Computed values

Crystal & Space group & System & Theory & Remark & Magnetization M [μ_B/atom] & experimental value \\
\hline
monoclinic As$_4$Cl$_2$CrH$_{12}$I & C2/m & - & LDA & - & 0.15 & - \\
Sm2O2Te & I4/mmm & - & r2SCAN & - & 2.01 & - \\
orthorhombic B$_4$Fe$_2$Mo & Immm & +1.5% axial strain along [001] at fixed cross-section & PBEsol & - & 0.20 & - \\
hexagonal Mg$_7$Ti & P-6m2 & - & AM05 & - & 0.17 & - \\
Mn$_2$Ti Laves phase & - & (0001) plane strained biaxially by +2.4% & PBEsol & - & 0.24 & - \\
FeSi & F-43m & - & r2SCAN & - & 1.14 & FeSi (phase not stated): saturation moment per atom = 0.1 μB (5 K, disordered alloy, per Fe atom, magnetisation measurements) \\
La2RuAlO6 & Fm-3m & - & PBE & - & 0.09 & - \\
tetragonal FeMnO$_6$Sr$_2$ & P4/mmm & (100) plane strained biaxially by -0.8% & PBEsol & - & 0.66 & - \\
orthorhombic Fe$_3$LaO$_7$Sr & Cmm2 & - & r2SCAN & - & 0.42 & - \\
cubic AlMn & Pm-3m & - & r2SCAN & - & 1.65 & - \\
rhombohedral Mn$_2$SeTe & R3m & ↑↓↑↓ spin stacking of (0001) planes & LDA & - & 0.00 & - \\
cubic CoCuInPd & F-43m & at the lattice parameters of CoNiCuIn & r2SCAN & - & 0.41 & - \\
S$_2$Se$_2$SnV & - & 2D sheet, -1.5% in-plane uniaxial strain perpendicular to the shortest lattice vector & AM05 & - & 0.13 & - \\
orthorhombic CrMnO$_4$ & Cmmm & - & LAK & - & 0.17 & Mn0.5Cr0.5O2 (alloy, orthorhombically distorted rutile, CaCl2 type, Pnnm): saturation moment per atom = 0.107 μB \\
spinel GeNi$_2$O$_4$ & - & ↑↓↑↓ spin stacking of (001) planes & PBEsol+U & - & 0.00 & - \\
TlMnO3 & R3c & - & PBE & - & 0.70 & - \\
tetragonal Co$_6$MnPt & P4/mmm & [110] axis strained uniaxially by +1% & PBEsol & doubtful & 0.67 & - \\
rhombohedral MnO$_3$Zr & R-3 & - & rev-vdW-DF2+U & - & 0.00 & - \\
orthorhombic F$_6$Fe$_2$LiNa & Amm2 & +1% axial strain along [100] at fixed cross-section & PBEsol & - & 0.80 & - \\
tetragonal Mn$_3$NPd & P-4m2 & - & r2SCAN & - & 0.00 & - \\
tetragonal As$_2$CuMn$_3$ & P4mm & [110] axis strained uniaxially by +2.4% & LDA & - & 1.17 & - \\
orthorhombic H$_3$HfV & Cmcm & - & PBE & - & 0.12 & - \\
spinel ZnCr2S4 & Fd-3m & -2.4% biaxial strain in the (001) plane, other dimensions held & PBE & - & 0.85 & unstrained ZnCr2S4 (Fd-3m): saturation moment per atom = 0.8571 μB (single crystal, in a saturating field, 1.5 K, pulsed-field magnetisation) \\
rhombohedral In$_2$LuMnNi$_4$ & R-3m & (0001) plane strained biaxially by -0.8% & PBE & - & 0.53 & - \\
orthorhombic CoFe$_6$Pd & Amm2 & at the lattice parameters of Fe$_6$CoNi & PBE & - & 2.13 & - \\
rhombohedral CaMn$_4$O$_8$ & R-3m & - & PBEsol & - & 0.77 & - \\
rhombohedral CdF$_{12}$K$_4$Ni$_3$ & R-3m & - & PBE+U & - & 0.30 & - \\
SrCrSi3O9 & Cc & - & PBE+U & - & 0.14 & - \\
MgMnF4 & Cmmm & on the lattice of MgCoF4 & PBE & - & 0.83 & - \\
ReWSe4 & P-6m2 & - & rev-vdW-DF2 & - & 0.07 & - \\
rhombohedral GaInMn$_2$Ni$_4$ & R-3m & - & LDA & - & 0.98 & GaInMn2Ni4 (alloy, Fm-3m): saturation moment per atom = 1.034 μB (6 K, SQUID magnetometry) \\
tetragonal FeNaNb$_2$O$_6$ & P4/mmm & at the lattice parameters of NaScNb$_2$O$_6$ & PBE & - & 0.32 & - \\